## monoclinic C₆H₈Cl₂N₂Ni (P2/c, No. 13)
r²SCAN+rVV10 results
a-axis length: 6.807 Å
cell parameter along the b axis: 10.19 Å
lattice parameter c: 6.636 Å
theoretical density: 1.939 g/cc
⟨dNN⟩: 1.256 Å
conventional-cell β: 117.8 °

## Sn5Ge4Si7 (Pm)
r2SCAN results
a-axis length: 7.148 Å
cell parameter along the b axis: 4.097 Å
lattice parameter c: 13.66 Å
theoretical density: 4.485 g/cc
⟨dNN⟩: 2.470 Å
conventional-cell β: 90.12 °

## rhombohedral RhCaF₆ (R-3, No. 148)
r2SCAN results
a-axis length: 5.196 Å
theoretical density: 3.721 g/cc
⟨dNN⟩: 1.962 Å

## MoN (Pnma)
r2SCAN results
a-axis length: 5.633 Å
cell parameter along the b axis: 2.855 Å
lattice parameter c: 5.022 Å
theoretical density: 9.043 g/cc
⟨dNN⟩: 2.153 Å
measured: MoN (hexagonal): density 9.2 g/cm³ (298 K)

## rhombohedral Ti₃WHfC₅ (R3m, No. 160), at p = 6 GPa
r2SCAN results
a-axis length: 3.089 Å
lattice parameter c: 37.88 Å
theoretical density: 9.007 g/cc
⟨dNN⟩: 2.173 Å
minimum first-shell coordination distance d_min of Hf: 2.243 Å
longest Hf bond length in the first coordination shell: 2.254 Å

## orthorhombic In₂PtCe (Cmcm, No. 63)
PBEsol results
a-axis length: 4.567 Å
cell parameter along the b axis: 10.48 Å
lattice parameter c: 7.360 Å
theoretical density: 10.65 g/cc
⟨dNN⟩: 2.832 Å

## La2Bi4O9 (C2)
r2SCAN results
a-axis length: 18.24 Å
cell parameter along the b axis: 4.034 Å
lattice parameter c: 6.924 Å
theoretical density: 8.273 g/cc
⟨dNN⟩: 2.220 Å
conventional-cell β: 97.78 °

## monoclinic CoZr₂Si₂ (C2/m, No. 12), uniaxial strain ε = -1.5% along [001]
r2SCAN results
a-axis length: 9.894 Å
cell parameter along the b axis: 3.889 Å
lattice parameter c: 9.298 Å
theoretical density: 6.266 g/cc
⟨dNN⟩: 2.458 Å
minimum first-shell coordination distance d_min of Co: 2.262 Å

## tetragonal LiO₂Br (P4₂/ncm, No. 138), ε_biax = +1.2% in the (001) plane
HSE06+D3 results
a-axis length: 4.896 Å
lattice parameter c: 9.621 Å
theoretical density: 3.423 g/cc
⟨dNN⟩: 1.793 Å
minimum first-shell coordination distance d_min of Li: 1.982 Å
longest Li bond length in the first coordination shell: 1.982 Å

## monoclinic LuYCl₂Br₄ (C2, No. 5), ε_biax = -0.75% in the (001) plane
HSE06+D3 results
a-axis length: 7.043 Å
cell parameter along the b axis: 11.87 Å
lattice parameter c: 6.983 Å
theoretical density: 3.934 g/cc
⟨dNN⟩: 2.681 Å
minimum first-shell coordination distance d_min of Y: 2.637 Å

## C28H18N2O2 (P21/c)
r²SCAN+D3(BJ) results
a-axis length: 21.09 Å
lattice parameter c: 6.395 Å
theoretical density: 1.497 g/cc
⟨dNN⟩: 1.149 Å
conventional-cell β: 92.02 °
minimum first-shell coordination distance d_min of H: 1.012 Å
measured: a = 21.28, b = 7.011, c = 6.54 Å (single crystal, 271 K, single-crystal X-ray diffraction, on the paper's own axes)

## monoclinic PdPt₂IrSi₄ (Pm, No. 6), uniaxial strain ε = -1.6% along [001]
PBEsol results
a-axis length: 5.498 Å
cell parameter along the b axis: 3.593 Å
lattice parameter c: 5.877 Å
theoretical density: 11.46 g/cc
⟨dNN⟩: 2.407 Å
minimum first-shell coordination distance d_min of Ir: 2.397 Å

## rhombohedral Hg₃Cd₅Se₆Te₂ (R3m, No. 160)
r2SCAN results
a-axis length: 4.428 Å
lattice parameter c: 86.58 Å
theoretical density: 6.414 g/cc
⟨dNN⟩: 2.690 Å
minimum first-shell coordination distance d_min of Te: 2.786 Å
longest Te bond length in the first coordination shell: 2.838 Å

## trigonal TaMoTiC₃ (P3m1, No. 156)
r2SCAN results
a-axis length: 3.105 Å
lattice parameter c: 7.593 Å
theoretical density: 9.449 g/cc
⟨dNN⟩: 2.187 Å
minimum first-shell coordination distance d_min of Ti: 2.164 Å
longest Ti bond length in the first coordination shell: 2.204 Å

## trigonal NbTiHfN₃ (P3m1, No. 156)
r2SCAN results
a-axis length: 3.114 Å
lattice parameter c: 7.604 Å
theoretical density: 9.396 g/cc
⟨dNN⟩: 2.176 Å

## layered hexagonal MoMgN₂
HSE06 results
a-axis length: 2.893 Å
lattice parameter c: 10.49 Å
theoretical density: 6.475 g/cc
⟨dNN⟩: 2.113 Å
minimum first-shell coordination distance d_min of Mg: 2.145 Å
longest Mg bond length in the first coordination shell: 2.145 Å
measured: a = 2.911, c = 10.55 Å (powder XRD)

## orthorhombic SnHfS₂Te₂ (Imma, No. 74), ε_biax = -2.4% in the (001) plane
r2SCAN results
a-axis length: 7.660 Å
cell parameter along the b axis: 7.885 Å
lattice parameter c: 10.89 Å
theoretical density: 6.226 g/cc
⟨dNN⟩: 2.659 Å
minimum first-shell coordination distance d_min of Te: 2.874 Å

## tetragonal Zr₄N₂O₅ (I4cm, No. 108), ε_biax = +2% in the (110) plane
r2SCAN results
a-axis length: 10.24 Å
lattice parameter c: 10.29 Å
theoretical density: 5.830 g/cc
⟨dNN⟩: 2.168 Å
minimum first-shell coordination distance d_min of O: 2.148 Å
longest O bond length in the first coordination shell: 2.341 Å

## Al6NP4As (P3m1), at 2 GPa
HSE06 results
a-axis length: 3.745 Å
lattice parameter c: 18.45 Å
theoretical density: 2.777 g/cc
⟨dNN⟩: 2.242 Å
minimum first-shell coordination distance d_min of Al: 1.874 Å
longest Al bond length in the first coordination shell: 2.406 Å

## monoclinic Al₂GaIn₅N₂P₆ (Cm, No. 8)
r2SCAN results
a-axis length: 25.63 Å
cell parameter along the b axis: 3.894 Å
lattice parameter c: 6.764 Å
theoretical density: 4.503 g/cc
⟨dNN⟩: 2.292 Å
conventional-cell β: 95.11 °

## monoclinic MnS₅F (C2, No. 5)
rev-vdW-DF2 results
a-axis length: 5.384 Å
cell parameter along the b axis: 14.53 Å
lattice parameter c: 4.214 Å
theoretical density: 2.849 g/cc
⟨dNN⟩: 2.040 Å
conventional-cell β: 124.1 °

## Pd6PbSb (C2/m), P4/mmm order
r2SCAN results
a-axis length: 8.123 Å
cell parameter along the b axis: 8.120 Å
lattice parameter c: 4.030 Å
theoretical density: 12.09 g/cc
⟨dNN⟩: 2.840 Å

## monoclinic K₂Ti₄O₉ (potassium tetratitanate) (C2/m, No. 12), at p = 16 GPa
HSE06 results
a-axis length: 16.69 Å
cell parameter along the b axis: 3.713 Å
lattice parameter c: 11.55 Å
theoretical density: 4.009 g/cc
⟨dNN⟩: 1.893 Å
minimum first-shell coordination distance d_min of Ti: 1.679 Å
measured: K2Ti4O9 (C2/m): a = 18.25, b = 3.79, c = 12.01 Å (on the paper's own axes)

## monoclinic Au₄Cr (C2/m, No. 12)
PBEsol results
a-axis length: 9.054 Å
cell parameter along the b axis: 3.977 Å
lattice parameter c: 6.399 Å
theoretical density: 16.97 g/cc
⟨dNN⟩: 2.815 Å
conventional-cell β: 134.5 °